DFT results

formula & space group & case & experimental value & theory & remark & result \\
\hline
Ba$_2$AuCu(010) surface & Amm2 & 9.1 Å thick film & - & DFT (r2SCAN) & - & γ$_{surf}$ 0.57 J/m² \\
ScZrRh$_2$(110) surface & Fm$\bar{3}$m & 6.8 Å thick film & - & DFT-PBEsol & - & average DOS within approximately ±0.2 eV of the Fermi level 0.761 states/eV per atom \\
CaSnAs$_2$O$_8$ & C2/m & neutral Ca vacancy, calculated in a cell of 48 atoms & - & HISS & doubtful & calculated largest energy gap near the Fermi level 3.173 eV \\
beta-zinc molybdate(110) surface & - & 10.8 Å thick film & - & DFT (r2SCAN) & - & ionization energy 8.37 eV \\
Zr$_3$NbC$_2$N$_2$(11$\bar{2}$0) surface & R$\bar{3}$m & 4.8 Å thick film & - & hybrid DFT (HSE06) & doubtful: it includes the strain energy of another functional's geometry & γ$_{surf}$ 3.28 J/m² \\
HfSnS$_4$ & C2/c & free-standing 2D crystal, 2L & - & HSE06+D3 & - & E$_{vac}$ − E$_{CBM}$ 5.45 eV \\
La$_6$NiSn$_2$(111) surface & Fm$\bar{3}$m & 5.9 Å thick film & - & DFT (r2SCAN) & - & average nearest-neighbor distance 2.856 Å; slab thickness between the outermost nuclei 2.896 Å; shortest interatomic distance 2.710 Å \\
Ru3Al2Ge & P2/m & - & - & TM & - & average DOS within approximately ±0.4 eV of the Fermi level 0.580 states/eV per atom \\
Mg$_3$CdS$_2$Se$_2$ & Cmm2 & neutral Se on the S site, calculated in a cell of 32 atoms & - & sX-LDA & - & calculated largest energy gap near the Fermi level 2.723 eV; calculated ε(lowest unoccupied) − ε(highest occupied) 2.723 eV \\
YScCu$_2$Ga$_2$ & P$\bar{3}$m1 & Ti substituting for Sc, 1 out of 6 & - & DFT (r2SCAN) & - & energy of substitution 0.63 eV \\
MgLa2Zn & P4/mmm & (110) surface, 8.0 Å film & - & DFT (r2SCAN) & - & WF 3.14 eV \\
Pt$_7$Cu & Fm$\bar{3}$m & Mg substituting for Pt (next to 2 Cu and 10 Pt), 1 out of 28 & - & hybrid DFT (HSE06) & - & energy of substitution -2.30 eV \\
Pd$_3$In & Pmmn & - & Pd3In (I4/mmm): formation enthalpy -212.6 kJ/mol (powder, 320 K, liquid-tin solution calorimetry) & mBEEF & doubtful: it includes the strain energy of another functional's geometry & E$_{form}$ -0.48 eV per atom \\
NpOSe & P4/nmm & - & volume 17.31 Å³/atom (100 K, diffraction) & DFT-PBEsol & - & cell volume per atom 16.6 Å3/atom \\
TiVZn$_4$(110) surface & P4/mmm & 7.7 Å thick film & - & DFT (r2SCAN) & doubtful & net magnetic moment μ 0.24 μ_B/atom \\
Ca$_2$AgAuAs$_2$(11$\bar{2}$0) surface & P$\bar{6}$m2 & 4.4 Å thick film & - & DFT-PBEsol & - & E$_{vac}$ − E$_{CBM}$ 3.55 eV \\